Computed values

[DFT-LDA] (010)-oriented CuCoGeSi surface (Pmn21), t_film = 16.9 Å: work function Φ = 4.98 eV
[HSE03] graphite (C) (P63/mmc), 2D sheet, 1L (remark: doubtful): work function Φ = 4.30 eV; vs experiment: C (graphene, P63/mmc): work function = 4.6 eV (monolayer)
[GGA-PBEsol] (11-20)-oriented ZrHf surface (P-6m2), t_film = 9.5 Å: work function Φ = 3.20 eV
[GGA-PBE] (100)-oriented Cu2LaSi2 surface (I4/mmm), t_film = 4.2 Å: work function Φ = 3.71 eV